Q: What does r²SCAN give for Sn2Ge2SPoTe2 (Fmm2) (superlattice period 1 + 1) (remark: doubtful: the gap is so narrow that the bands may be crossed or inverted)?
A: The theoretical electronic band gap is 0.13 eV.

Task: estimate the GGA-PBEsol result for HfZnO3 (R3c) (remark: doubtful: two programs disagree under PBEsol).
Answer: volume per atom 11.5 A^3/atom

Task: estimate the rMS-RPBEl result for VTaSi4 (P4/nmm) (superlattice period 2 + 2).
Answer: heat of formation -0.37 eV atom⁻¹

Q: What does r²SCAN give for Al4IrCu (Pmmn) (superlattice period 2 + 2)?
A: The volume per atom is 16.3 A^3/atom.

Task: estimate the SevenNet-0 (machine-learned potential) result for W3Cr (Immm).
Answer: volume per atom 15.2 A^3/atom

Q: What does GGA-PBEsol give for FeCoPd3 (R3m)?
A: The density of electronic states g(E) within roughly 0.4 eV on either side of the Fermi level is 1.038 states/eV per atom, the spin polarisation near the Fermi level is -60.68 % and the highest spin magnetic moment among all atomic sites is 2.912 μ_B.

Task: estimate the GGA-PBEsol result for AlNb (P4/mmm).
Answer: density of electronic states g(E) within roughly 0.4 eV on either side of the Fermi level 0.549 states/eV per atom, single-crystal elastic constant C11 318.3 GPa, single-crystal elastic constant C12 43.08 GPa, single-crystal elastic constant C13 111.4 GPa, single-crystal elastic constant C33 221.3 GPa and single-crystal elastic constant C44 111.3 GPa

Task: estimate the r²SCAN result for manganese selenide (MnSe) (P63/mmc) (remark: not the ground state; doubtful: it relaxed to a cell whose proportions differ from the given one's by over 8%).
Answer: volume per atom 20.8 A^3/atom
As measured, MnSe (P63mc) has a volume of 24.70 Å³/atom (diffraction).

Task: estimate the mTASK result for CoTi (Pm-3m).
Answer: density of electronic states g(E) within roughly 0.4 eV on either side of the Fermi level 0.487 states/eV per atom, spin polarisation near the Fermi level 56.00 % and highest spin magnetic moment among all atomic sites 1.443 μ_B

Task: estimate the PBEsol+DMFT result for Fe2Pt2NiAuCu2 (P-4m2) (2 + 2 superlattice).
Answer: largest screened d-shell local moment in the paramagnetic phase 2.778 μ_B and largest instantaneous d-shell moment m_inst 2.913 μ_B

Q: What does PET-OMat-S (machine-learned potential) give for YMg5 (Cmmm)?
A: The volume per atom is 24.5 A^3/atom.

Task: estimate the LDA (VWN) result for a 2D sheet of chromium sulfide chloride (CrSCl) (double layer, interlayer rotation 180°, Cl at the Cr top site).
Answer: magnetic moment per atom 1.00 μ_B/atom